Q: What does DFT (r2SCAN) give for CuZr₄O₂ (#194)?
A: The atomic volume is 15.7 Å³ per atom.

Q: What does DFT (r2SCAN) give for FeSi₂₃O₄₈ (#5)?
A: The atomic volume is 12.7 Å³ per atom.

Task: estimate the hybrid DFT (HSE06) result for GaCuOS (#14).
Answer: atomic volume 17.2 Å³ per atom

Q: What does DFT (r2SCAN) give for Zr₇Ba₂O₁₆ (#148)?
A: The atomic volume is 13.2 Å³ per atom.

Task: estimate the r2SCAN+rVV10 result for Sc3TlN (Pm-3m).
Answer: atomic volume 17.5 Å³ per atom

Task: estimate the DFT (r2SCAN) result for Al₂Au₂Th (#139).
Answer: atomic volume 20.4 Å³ per atom

Task: estimate the DFT (r2SCAN) result for SrBa₅O₆ (#12).
Answer: atomic volume 20.6 Å³ per atom

Task: estimate the DFT (r2SCAN) result for CuHf₂P (#11).
Answer: atomic volume 16.4 Å³ per atom

Q: What does DFT (r2SCAN) give for AgYSi (#189)?
A: The atomic volume is 20.0 Å³ per atom.

Task: estimate the DFT (r2SCAN) result for AuAg₃S₂ (#166).
Answer: atomic volume 25.5 Å³ per atom
Measurements on AuAg3S2 (P4132) find a volume of 19.13 Å³/atom (diffraction).

Q: What does DFT (r2SCAN) give for Bi₂SrKO₆ (#121)?
A: The atomic volume is 15.0 Å³ per atom.

Q: What does DFT (r2SCAN) give for CaSr₂F₆ (#71)?
A: The atomic volume is 15.2 Å³ per atom.

Q: What does r2SCAN+rVV10 give for Cd₂HgTe₂Se (#8)?
A: The atomic volume is 32.5 Å³ per atom.

Q: What does DFT (r2SCAN) give for Ga₂Ni₃Ca (#191)?
A: The atomic volume is 14.8 Å³ per atom.

Task: estimate the DFT (r2SCAN) result for Zr16Ta8CuC16 (P-1) (no spin).
Answer: atomic volume 14.7 Å³ per atom

Task: estimate the r2SCAN+rVV10 result for CrNbSe4S (P21/m).
Answer: atomic volume 21.0 Å³ per atom